DFT results

crystal, symmetry, system, theory, remark, result, measured
Ta2O5 (tantalum pentoxide), C2, -, r2SCAN+rVV10, -, E_f -2.73 eV per atom, Ta2O5 (phase not stated): formation enthalpy -489 kcal/mol (298 K)
Rb2KScBr6, Fm-3m, -, r2SCAN+rVV10, -, E_f -1.97 eV per atom, -
NbSe2Br2, C2/m, -, r2SCAN+D4, -, mean in-plane effective mass of electrons me* 1.05 m₀, -
Sc(CO3)F, Pmma, -, HSE06, -, E_f -2.72 eV per atom, -
LaIrPtSi2, I-4m2, -, r2SCAN+rVV10, -, V/N 17.5 Å^3/atom, -
Tl2V4O10(TeO3), P1, wavelength: 1064, "at 1064 nm, r2SCAN carried to HSE06's gap by Miller's rule", -, "effective nonlinear coefficient d_eff at 1064 nm in the optimum phase-matching direction 11.44 pm/V; phase-matched second-harmonic figure of merit d_eff²/n³ at a fundamental wavelength of 1064 nm 12.77 pm²/V²; d_powder(1064 nm) 11.85 pm/V; max. d_SHG (all polarizations parallel, λ = 1064 nm) 20.79 pm/V", -
NaZn4Sb3, P6_3/mmc, -, r2SCAN, "only rough, in a semimetal", second-largest principal plasma energy ħω_p as a fraction of the largest 1, -
HgNbVO6, C2/m, -, r2SCAN, -, optical permittivity ε_opt 4.83, -
Li5Sb, P6/mmm, -, r2SCAN, -, "r2SCAN plasma frequency 2.75 eV; electrical resistivity of a square nanowire 8 nm wide at 300 K (r2SCAN) 48.8 micro-ohm cm; phonon-limited resistivity at 77 K from the Ziman formula (r2SCAN) 2.73 micro-ohm cm; phonon-limited temperature coefficient of resistivity α (r2SCAN, 300 K) 0.39 % per K; Drude relaxation time at 300 K (r2SCAN) 28.7 fs; ratio of the largest to the smallest principal resistivity calculated with r2SCAN 1.06", -
NaBaScH6, P-6, -, r2SCAN+rVV10, -, V/N 12.4 Å^3/atom, -
double perovskite Ba2YSbO6, Fm-3m, -, r2SCAN, -, mass density 6.44 g/cc; atomisation energy per atom 5.73 eV per atom, -
NbSiP, P4/nmm, -, r2SCAN, -, highest Γ-point phonon frequency without LO–TO splitting 457 cm⁻¹; min. optical phonon freq. 104 cm⁻¹; r.m.s. frequency √⟨ω²⟩ of the vibrational modes 277 cm⁻¹, -
Sr2LaGa2N3, I4/mmm, -, r2SCAN, -, V/N 18.5 Å^3/atom, -
Mn2SeS, P4/nmm, -, r2SCAN, -, V/N 18.6 Å^3/atom, -
IrPS, P213, -, HSE06, -, computed band-gap energy 2.71 eV, -
SrIn2As2, P6_3/mmc, -, HSE06, -, computed min. direct gap 0.18 eV; mass density 5.44 g/cc, -
CsSeCN (cesium selenocyanate), R3m, -, r2SCAN+rVV10, -, E_f -0.38 eV per atom, -
PdAsSe, P2_13, -, "r2SCAN, for the best-conducting or the mean polarisation", -, ħω_p of the lowest plasmon (most conductive polarisation or polarisation average) 19.88 eV, -
WO2F2 (tungsten difluoride dioxide), Fmm2, -, r2SCAN+rVV10, -, E_f -2.64 eV per atom, -
Be4B (tetraberyllium boride), P4/mcc, -, r2SCAN+rVV10, -, mass density 1.88 g/cc; atomisation energy per atom 4.14 eV per atom; electronic DOS g(EF) 0.136 per eV per atom, Be4B (P4/nmm): density 2.1 g/cm³ (pycnometry)
Sr2Zn3, Cmcm, "wavelength: 555, thickness: 10", "PBEsol, for the best-conducting or the mean polarisation", -, ħω_p of the lowest plasmon (most conductive polarisation or polarisation average) 9.75 eV, -
Sr2DyNbO6, P21/c, -, a symmetry test for polarity (on r2SCAN's structure), -, intrinsic coercive field 0.0 MV/cm, -
TiVC2, R-3m, -, r2SCAN, -, V/N 9.5 Å^3/atom, -
Ca2MnCdSb2F2, P-4m2, -, r2SCAN, -, largest local moment 4.16 μB; magnetization 0.00 T; E(lowest non-FM order) − E(FM) -169 meV per magnetic atom, -
AgInTe2 (silver indium telluride), I-42d, -, r2SCAN+rVV10, -, V/N 33.4 Å^3/atom, volume 33.02 Å³/atom (diffraction)
RaNbO3, Pm-3m, -, anisotropic Eliashberg theory in r2SCAN, -, "Tc (anisotropic Eliashberg, r2SCAN) 0.0 K", -
Ag3VO4 (silver orthovanadate), P-43n, -, r2SCAN, -, mass density 6.41 g/cc; formation energy ΔEcp relative to the most competing phases 33 meV/atom; atomisation energy per atom 4.31 eV per atom, -
KBiO2, C2/c, -, r2SCAN, -, V/N 19.1 Å^3/atom, volume 18.92 Å³/atom (diffraction)
PdTl4I2, I4/mmm, -, r2SCAN+rVV10, -, E_f -0.39 eV per atom, -
SrO, P-6m2, -, r2SCAN, -, magnetization M 0.00 μB per atom, -
KTiO2F, Cmcm, -, r2SCAN+rVV10, -, E_f -3.18 eV per atom, -
WMnP, Pnma, -, r2SCAN, -, E_f -0.31 eV per atom, -